Simulation summary

## lithium gold molybdenum chloride LiAuMoCl$_6$ (space group R3)
rev-vdW-DF2 results
enthalpy of formation: -1.0 eV per atom

## elpasolite Cs$_2$LiYCl$_6$ (space group Fm$\bar{3}$m), +1% uniaxial strain parallel to [110]
GLLB-SC results
calculated smallest valence-to-conduction band gap at the same k-point: 8.442 eV
experiment: unstrained Cs2LiYCl6 (Fm-3m): band gap = 7.5 eV (estimate from optical spectroscopy)